{"formula": "La2CrVS6", "sg": "No. 14", "xc": "DFT-r2SCAN", "site moments (Cr) [μB]": 2.78, "site moments (V) [μB]": 1.69}
{"formula": "Ba2MgPuS5", "sg": "No. 36", "xc": "r²SCAN+rVV10", "site moments (Pu) [μB]": 4.02}
{"formula": "Fe7Co", "sg": "No. 12", "xc": "DFT-r2SCAN", "site moments (Co) [μB]": 1.93}
{"formula": "bcc Co", "expt.": "Co (Im-3m): ordered moment = 1.7 μB (film, for Co)", "xc": "DFT-r2SCAN", "site moments (Co) [μB]": 2.03}
{"formula": "CrMn2Co3", "sg": "Cmmm", "xc": "DFT-r2SCAN", "site moments (Cr) [μB]": 0.99}
{"formula": "Mn23B2C4", "sg": "No. 44", "xc": "DFT-r2SCAN", "site moments (B) [μB]": 0.06}
{"formula": "KTl2CeBr6", "sg": "No. 14", "xc": "r²SCAN+U", "site moments (Ce) [μB]": 1.01}
{"formula": "Ni2Rh6Pd", "sg": "No. 12", "xc": "DFT-r2SCAN", "site moments (Ni) [μB]": 0.98, "site moments (Pd) [μB]": 0.21}
{"formula": "Rb3CaCu2F9", "sg": "No. 164", "xc": "DFT-r2SCAN", "site moments (Cu) [μB]": 0.77}
{"formula": "NbFe3B2", "sg": "Cmmm", "xc": "DFT-r2SCAN", "site moments (Nb) [μB]": -0.21, "site moments (B) [μB]": -0.04}
{"formula": "Ca2NiO4", "sg": "No. 139", "xc": "r²SCAN+U", "site moments (Ni) [μB]": 0.70}
{"formula": "KAgAlF6", "sg": "No. 5", "xc": "DFT-r2SCAN", "site moments (Ag) [μB]": 0.58}
{"formula": "V2FeNi9", "sg": "No. 123", "xc": "DFT-r2SCAN", "site moments (V) [μB]": 0.57, "site moments (Fe) [μB]": 3.29}
{"formula": "Tl2MnVF6", "sg": "No. 225", "xc": "r²SCAN+U", "site moments (Mn) [μB]": 4.27, "site moments (V) [μB]": -2.26}
{"formula": "LiV3Cl8", "sg": "No. 166", "xc": "r²SCAN+U+rVV10", "site moments (V) [μB]": 2.27}
{"formula": "Na3Li2UO6", "sg": "C2/m", "xc": "DFT-r2SCAN", "site moments (U) [μB]": 0.05}
{"formula": "WMnCo2", "sg": "No. 123", "xc": "DFT-r2SCAN", "site moments (W) [μB]": 0.12, "site moments (Mn) [μB]": 3.56, "site moments (Co) [μB]": 1.59}
{"formula": "Rb3Ce2USe6", "sg": "C2/m", "xc": "r²SCAN+rVV10", "site moments (Ce) [μB]": 1.04, "site moments (U) [μB]": 2.70}
{"formula": "Cs2Ac2PuO6", "sg": "No. 12", "xc": "r²SCAN+U", "site moments (Pu) [μB]": 3.57}
{"formula": "La2YCo9", "sg": "No. 166", "xc": "DFT-r2SCAN", "site moments (La) [μB]": -0.32, "site moments (Y) [μB]": -0.28}
{"formula": "Ti4VGa3", "sg": "I4/mcm", "xc": "DFT-r2SCAN", "site moments (Ti) [μB]": 0.52}
{"formula": "NbMn2Co3", "sg": "No. 65", "xc": "DFT-r2SCAN", "site moments (Nb) [μB]": -0.31}
{"formula": "CaInMoF6", "sg": "No. 163", "xc": "r²SCAN+U", "site moments (Mo) [μB]": 1.76, "site moments (F) [μB]": 0.03}
{"formula": "Na4EuSi2Se6", "sg": "No. 5", "xc": "r²SCAN+rVV10", "site moments (Eu) [μB]": 6.87}